DFT (PBE) gives HfZr2Nb2O10 in R-3m (+2% (0001) biaxial strain) (remark: doubtful) an electronic DOS in a window of about ±0.4 eV centered on the Fermi energy of 0.513 states/eV per atom.
r2SCAN+D3(BJ) gives SrPbBr4 in P4/nmm an average volume per atom of 31.9 Å³ per atom.
PW91 predicts that LuScTa2O8 in Cm (uniaxial strain ε = -3% along [100]) has a conduction-band effective mass of 0.92 m_0.
r2SCAN+rVV10 predicts that a sheet of NiCl2 has a maximum local spin moment of 1.592 μB.
PET-MAD-S 1.6 (machine-learned potential) predicts that Hg6SSe5 in P3m1 has a formation enthalpy of -0.25 eV atom⁻¹.
DFT (PBEsol) gives elpasolite Rb2KScF6 in Fm-3m an a of 9.001 Å, a density of 3.361 g/cm3 and an avg. NN distance rNN of 2.292 Å. In the lab, Rb2KScF6 (Fm-3m) shows a = 9.019 Å (300 K, diffraction).
r2SCAN+D3(BJ)-ATM predicts that SrCaTi2O6 in I-42m (-2.4% biaxial strain in the (001) plane) (remark: without LO-TO splitting) has a highest phonon wavenumber at q = 0 (without LO–TO splitting) of 864 1/cm.
DFT (PBEsol) gives Mn2NBr in P3m1 (lattice fixed to that of Co2NBr) a net magnetization of 0.66 Bohr magnetons per atom.
MACE-MPA-0 (machine-learned potential) gives La2FeAlO6 in R-3 a lowest Γ-point phonon frequency excluding acoustic modes (imaginary reported as negative) of 32.74 1/cm.
PET-OMat-S (machine-learned potential) gives Cr3P in I-42m a C44 of 106.5 GPa.
GFN1-xTB (tight binding) gives SnGe in P63mc (uniaxial strain ε = +1.6% along [11-20]) a lowest Γ-point phonon frequency excluding acoustic modes (imaginary reported as negative) of 27.73 1/cm.
DFT (PBEsol) predicts that SrPbSiGeO6 in Pmmm (+3% (001) biaxial strain) has an average volume per atom of 11.1 Å³ per atom.
DFT (PBE) predicts that SrMn2P4 in Fddd has a formation enthalpy of -0.59 eV atom⁻¹.
PBEsol0 predicts that Cd4S3Se in Pmm2 (-0.8% (001) biaxial strain) has a calculated Eg^dir of 2.167 eV.
DFT (PBE) predicts that rutile SnO2 in P42/mnm has a bulk modulus B of 171 GPa. As measured, it has a bulk modulus of 218 GPa (rutile, K' assumed 7).
DFT (PBEsol) gives Nb2CN in P4/mmm (+1% (001) biaxial strain, out-of-plane dimension fixed) (remark: doubtful) an energy relative to the unstrained structure of 4.901 meV/atom.
GFN1-xTB (tight binding) gives InGa2AlAs4 in P-4m2 (-3.6% uniaxial deformation along [100], cell otherwise fixed) an energy relative to the unstrained structure of 9.840 meV/atom and a uniaxial normal stress (compression negative) of -3.785 GPa.
DFT (r2SCAN) gives RuIrO4 in P-421m (+1.5% biaxial strain in the (110) plane) an a of 4.510 Å, a unit cell dimension c of 6.390 Å, a density of 9.130 g/cm3, an avg. NN distance rNN of 1.966 Å, a shortest O nearest-neighbour distance of 1.938 Å and a maximum first-shell O–neighbour separation r_max of 2.031 Å.
LAK predicts that C in Fd-3m has an average volume per atom of 5.7 Å³ per atom. In experiments on it, the volume is 5.67 Å³/atom (303 K, diffraction).
PBE+D3(BJ) gives GaAl2B3N6 in Amm2 (at p = 4 GPa) a calculated Eg^dir of 1.863 eV.
PBE+U gives Gd3IrNi in C2/m a maximum local spin moment of 7.030 μB.
DFT (PBEsol) predicts that MgZnO2 in Pm (sheared by +0.75% between the [001] and [010] axes) (remark: without LO-TO splitting) has a highest phonon wavenumber at q = 0 (without LO–TO splitting) of 595 1/cm.
PBE+U gives Eu2SrCl6 in P42/mnm a net magnetization of 1.56 Bohr magnetons per atom.
LAK predicts that In3Ga3AlSb7 in R3m (uniaxial strain ε = -1% along [0001]) has an average volume per atom of 33.5 Å³ per atom.
DFT (PBEsol) gives InGaAl2O6 in R3 (at p = 5 GPa) a static k value of 11.9.
DFT (PBEsol) predicts that Ba2CaB2O6 in C2/m has an average volume per atom of 13.6 Å³ per atom. In the lab, Ba2CaB2O6 (C2/m) shows a volume of 13.76 Å³/atom (diffraction).
DFT (PBEsol) gives Ta2Nb2WC5 in R-3m (+2% biaxial strain in the (0001) plane) an average volume per atom of 11.1 Å³ per atom.
DFT (PBEsol) gives SnSi2 in I-4m2 (+1.6% (110) biaxial strain) (remark: without LO-TO splitting) a highest phonon wavenumber at q = 0 (without LO–TO splitting) of 429 1/cm.
PBE+U predicts that Cs2MgCoF6 in P4/mmm has a maximum local spin moment of 2.780 μB.
DFT (PBE) gives ferroelectric LiTaO3 in R3c (+1.5% uniaxial strain along [11-20], other dimensions held) a lowest Γ-point phonon frequency excluding acoustic modes (imaginary reported as negative) of 130.8 1/cm.
DFT (PBEsol) gives B2 rubidium chloride an average ε∞ of 2.752. As measured, RbCl (phase not stated) has an electronic permittivity of 2.19 (4 K).
DFT (PBEsol) gives Ti4CoAlN2 in P-6m2 (at 1.5 GPa) an electronic DOS in a window of about ±0.2 eV centered on the Fermi energy of 0.718 states/eV per atom.